First-principles data

beta-YF3
functional: DFT-r2SCAN
volume per atom: 12.0 Å3/atom
experiment: volume = 11.95 Å³/atom (diffraction)

ScFe8In4 in I4/mmm
functional: DFT-r2SCAN
volume per atom: 15.8 Å3/atom

AlPS4 in P222
functional: r2SCAN+rVV10
volume per atom: 25.2 Å3/atom
experiment: volume = 23.99 Å³/atom (diffraction)

MgFeIr in Imma
functional: DFT-r2SCAN
volume per atom: 15.4 Å3/atom

Zn2InPN4 in Pmn21
functional: r2SCAN+rVV10
volume per atom: 11.4 Å3/atom

SrP3 in C2/m
functional: DFT-r2SCAN
volume per atom: 22.4 Å3/atom

Mn2Fe3Ga3 in Cm
functional: DFT-r2SCAN
volume per atom: 13.1 Å3/atom

Nb2SnC MAX phase in P63/mmc
functional: DFT-r2SCAN
volume per atom: 15.9 Å3/atom

normal spinel MgAl2O4
functional: r2SCAN+rVV10
volume per atom: 9.4 Å3/atom
experiment: volume = 9.87 Å³/atom (diffraction)

HgZn2Se3 in Cc
functional: DFT-r2SCAN
volume per atom: 24.7 Å3/atom

TiCo5 in Cmmm
functional: DFT-r2SCAN
volume per atom: 11.4 Å3/atom

CeHf7O16 in P1
functional: DFT-r2SCAN
volume per atom: 11.5 Å3/atom

tsumoite (BiTe)
functional: r2SCAN+rVV10
volume per atom: 34.9 Å3/atom
experiment: volume = 33.94 Å³/atom (diffraction)

FeCoSi in Pnma
functional: DFT-r2SCAN
volume per atom: 11.0 Å3/atom

ordered Ga0.75Al0.25N in Pmn21
functional: DFT-r2SCAN
volume per atom: 11.1 Å3/atom

TiNb12Al3 in Pmmm
functional: DFT-r2SCAN
volume per atom: 17.5 Å3/atom